In experiments on SnCs2Br4I2 (alloy, Fm-3m), the band gap is 1.63 eV (film, from diffuse reflectance spectra). We ran HSEsol on SnCs2Br4I2 (I4/mmm) (lattice fixed to that of Cs2SnCl4I2) and found that its calculated band gap is 1.33 eV.
We ran DFT-PBEsol on CsEuTe2 (P63/mmc) (+1.2% uniaxial strain along [0001]) and found that its lattice constant a is 4.575 Å, its unit-cell parameter c is 17.66 Å, its mass per unit volume is 5.603 g cm⁻³, its average distance from each atom to its closest neighbor is 3.306 Å, its minimum distance from Cs to its nearest neighbors is 3.778 Å and its largest Cs–ligand distance in the first coordination shell is 3.778 Å.
We ran HSEsol on TaZrSTe3 (P3m1) and found that its electronic DOS in a window of about ±0.2 eV centered on the Fermi energy is 0.502 states/eV per atom.
We ran MACE-MPA-0 (machine-learned potential) on AlAgCuTa (F-43m) and found that its polycrystalline shear modulus in the Voigt-Reuss-Hill approximation is 26.98 GPa, its Hill-averaged Young's modulus is 76.44 GPa, its c11 is 155.0 GPa, its c12 is 150.9 GPa, its c44 is 80.37 GPa and its Poisson's ratio (Hill) is 0.416.